Calculated properties

crystal, space group, case, functional, result, lab value
rhombohedral GeTiO3, "R-3, No. 148", -, PBEsol, lowest optical phonon frequency at Γ (imaginary shown as negative) 99.02 cm⁻¹; ε∞ (isotropic average) 6.150; orientationally averaged refractive index in the long-wavelength limit 2.480, -
tetragonal SnZnS2, "P4/mmm, No. 123", -, PBE, "density 5.396 g cm⁻³; average nearest-neighbor distance 2.882 angstrom; cell length a 3.371 angstrom; length of lattice vector c 6.721 angstrom; ⟨dNN⟩ (S site, 14-fold coordination) 3.111 angstrom", -
rhombohedral LiPd4CuAl2, "R-3m, No. 166", cell parameters taken from LiPd4AgAl2, PBE, electronic density of states near the Fermi level (within about 0.2 eV) 0.423 states/eV per atom, -
hexagonal TaMoN2, "P-6m2, No. 187", 6 GPa, PBEsol, electronic density of states near the Fermi level (within about 0.2 eV) 0.433 states/eV per atom; average vF 5.027 10⁵ m/s, -
tetragonal CuNi2AgAl4, "P4/mmm, No. 123", -, PW91, electronic density of states near the Fermi level (within about 0.2 eV) 0.224 states/eV per atom, -
orthorhombic SiSn, "Imm2, No. 44", uniaxial strain ∥ [100]: +2%, LAK, computed bandgap energy 0.28 eV, -
half-Heusler TiCoSb, "F-43m, No. 216", uniaxial strain ∥ [110]: +2.4%, r2SCAN, computed bandgap energy 1.09 eV, -
trigonal Sn3S5Se, "P3m1, No. 156", -, PET-OMAD-S+D3(BJ) (machine-learned potential), formation energy per atom -0.55 eV atom⁻¹, -
cubic KRbAu2, "Fm-3m, No. 225", -, PET-OMAD-S (machine-learned potential), Hill-averaged shear modulus GH 8.77 GPa; VRH Young's modulus 22.61 GPa; C11 25.81 GPa; C12 13.82 GPa; C44 11.32 GPa; Poisson's ratio (Voigt–Reuss–Hill average) 0.288, -
CuPt-ordered In2AsSb, -, -, PBE+rVV10L, E − E(P4mm) -103.8 meV per atom, -
monoclinic Sb2O5, "P21/c, No. 14", -, SevenNet-0 (machine-learned potential), volume 11.9 Å³/atom, Sb2O5 (C2/c): volume 11.37 Å³/atom (diffraction)
wurtzite SiGe, P63mc, +2% biaxial strain in the (0001) plane, GFN1-xTB (tight binding), lowest optical phonon frequency at Γ (imaginary shown as negative) 63.82 cm⁻¹, -